DFT results

Tl2SnO3 (space group C2/m) | vdW-DF-cx | density: 8.29 g/cm³ | energy above competing phases: 183 meV/atom
strontium fluoroberyllate (space group P21/c) | DFT-r2SCAN | density: 3.88 g/cm³ | energy above competing phases: 7 meV/atom | cohesive energy: 5.44 eV/atom
NaScGaF7 (space group C2) | DFT-r2SCAN | density: 3.56 g/cm³ | energy above competing phases: 21 meV/atom | cohesive energy: 4.88 eV/atom
MgTiW3N6 (space group P-31m) | DFT-HSE06 | computed band gap: 0.0 eV
PrMgGa (space group P-62m) | DFT-r2SCAN (remark: 4f moments left out) | net moment: 0.0 μB/atom
tripotassium vanadate (space group Pnma), ISPIN = 1 | DFT-r2SCAN | computed band gap: 4.4 eV
La3PbC (210) (space group Pm-3m) | r2SCAN+rVV10 | surface energy: 1.1 J/m2
La/GaP(110) interface with an interlayer of 2 atomic layers of AlP | Our DFT code (LDA) | electron barrier: 1.46 eV | log10 of the density of mid-gap states: 13.50 per eV and cm² | work of separation: 2.47 J/m²
KEuO2 (space group R-3m) | a learned potential, on slabs that it relaxed and DFT didn't | mean surface energy of the equilibrium shape, from slabs that a learned potential relaxed and DFT didn't: 0.67 J/m² | share of the equilibrium shape on its main form of face, from slabs that a learned potential relaxed and DFT didn't: 87 % | flatness of the equilibrium shape, from slabs that a learned potential relaxed and DFT didn't: 1.07 | elongation of the equilibrium shape, from slabs that a learned potential relaxed and DFT didn't: 1 | sphericity of the equilibrium shape, from slabs that a learned potential relaxed and DFT didn't: 0.84
crystal of ZnTe grown at anion share 1 and a temperature of 800 °C, with lithium doping of 10^19.4 per cm³ | Our DFT code (r2SCAN) (remark: in holes, at the solubility limit) | log10 of the doping limit per cm³: 20.32
GaAlTeSe (space group Fmmm) | r2SCAN+D4 | energy of formation: -0.5 eV/atom
Eu2NF2 (space group P-3m1) | DFT-r2SCAN (remark: the magnetic order is undecided) | largest atomic moment: 6.37 μB | magnetisation: 1.92 T | size of the spin polarisation at Fermi level: 100 % | lead of parallel spins over the best other order: 1 meV per magnetic atom
B-type CoSi2 contact to 2.5 × 10²⁰ cm⁻³ doped Si | Our DFT code (LDA) | work of separation: 3.24 J/m² | Fermi level's depth in the slab's own bands: 0.00 eV | log10 of the n-type contact resistivity: -8.91 Ω cm² | log10 of the p-type contact resistivity: -9.01 Ω cm²
LaAuSn (space group P63mc) | r2SCAN+rVV10 | net moment: 0.0 μB/atom
Hg3Te2IBr (space group C2/m) | r2SCAN+rVV10 | density: 7.61 g/cm³ | energy above competing phases: 3 meV/atom | cohesive energy: 1.80 eV/atom; vs expt.: Hg3Te2IBr (monoclinic): density 7.585 g/cm³ (calculated from lattice parameters, X-ray density)
crystal of WS2 grown at anion share 0.75 and a temperature of 900 °C, with niobium doping of 10^17 per cm³ | Our DFT code (r2SCAN) | log10 of the holes per cm³: 16.80 | acceptor level: 0.110 eV | supersaturation: -1.51 eV
CaPd6Sn (space group Fm-3m) | DFT-r2SCAN | energy of formation: -0.5 eV/atom
Hf2TiOs (space group Fm-3m) | the learned potential PET-MAD, at its own relaxed structure and not DFT's | volume, as a learned potential alone relaxes it: 17.80 Å³ per atom | formation energy, as a learned potential alone relaxes it: -0.318 eV per atom | energy above rivals, as a learned potential alone relaxes it: 96 meV per atom
ThOs2 (space group Fd-3m) | DFT-PBE | volume: 19 Å³/atom; vs expt.: volume 19.13 Å³/atom (diffraction)
LaYAl2O6 (space group R32) | DFT-r2SCAN | computed band gap: 5.1 eV
GdPt2 (space group Fd-3m) | DFT-r2SCAN (remark: the magnetic order is undecided) | net moment: 2.4 μB/atom; vs expt.: net moment 2.33 μB/atom (roughly, by magnetic measurements)
NaYF4 (space group P4/mmm) | DFT-r2SCAN | computed band gap: 7.8 eV
fourfold-coordinated vacancy adjacent to one Sn dopant in polar HfO2 at Δμ(O) = −3 eV | VASP (HSE06 single points, Freysoldt) | depth of the first electron: 2.94 eV | optical depth of the first electron: 4.56 eV | correlation energy U: -0.443 eV
Co2VGa (space group Fm-3m) | DFT-r2SCAN | largest atomic moment: 1.12 μB | magnetisation: 0.50 T | size of the spin polarisation at Fermi level: 100 % | lead of parallel spins over the best other order: 102 meV per magnetic atom; vs expt.: saturation moment per atom 0.487 μB (L2_1)